Calculated properties

| Formula | Symmetry | System | experiment | Method | Remark | Calculated bandgap energy [eV] |
|---|---|---|---|---|---|---|
| Cu2CoSiS4 | I-42m | - | - | DFT (r2SCAN) | doubtful | 0.4 |
| K3BiSbCl9 | No. 156 | - | - | DFT (PBE) | - | 2.7 |
| wurtzite cadmium telluride | No. 186 | - | CdTe (P63mc): band gap = 1.47 eV (film, UV-Vis absorption) | PW91 | - | 0.6 |
| alpha-lead dioxide | - | +2% equibiaxial strain in (100), other strain components zero | unstrained PbO2 (β, P42/mnm): optical gap = 1.7 eV | DFT (PBEsol) | - | 0.0 |
| W2CoAg intermetallic | No. 47 | - | - | LAK | - | 0.0 |
| HfSiC2 | No. 160 | - | - | GW (G0W0@PBE) | - | 1.6 |
| wurtzite aluminum antimonide | - | +2.25% isotropic strain within the (0001) plane | unstrained AlSb (F-43m): band gap = 1.6 eV (300 K) | GW (G0W0@PBE) | - | 1.3 |
| ordered Hf3Ta0.5Nb0.5C4 | No. 12 | -3% isotropic strain within the (001) plane | - | DFT (PBEsol) | - | 0.0 |
| hafnium disulfide (HfS2) | - | nanosheet, uniaxially strained by +1% along a shortest lattice vector | - | HSEsol | - | 2.1 |
| ordered In0.5Al0.5P0.5Sb0.5 | No. 25 | -1.2% axial strain in the [001] direction | - | PBEsol+D3(BJ) | - | 0.4 |
| B3P2Sb | No. 36 | - | - | hybrid DFT (HSE06) | - | 1.2 |
| ZnGa2SiO6 | No. 87 | fixed ZnIn2SiO6 cell | - | DFT (LDA) | doubtful: the gap is so narrow that the bands may be crossed or inverted | 0.0 |
| manganese zinc titanium oxide (MnZnTi2O6) | No. 146 | applied [1-100]–[11-20] shear of +0.75% | - | DFT (PBE) | - | 1.1 |
| SiS2-type beryllium chloride | - | +3% axial strain in the [001] direction | - | PBE0@PBE | - | 8.6 |
| RhPtPb4 intermetallic | No. 67 | +2% axial strain in the [100] direction | - | DFT (PBE) | - | 0.0 |
| ordered Ta0.5Nb0.5VO5 | No. 6 | -0.5% isotropic strain within the (100) plane | - | WC | - | 1.5 |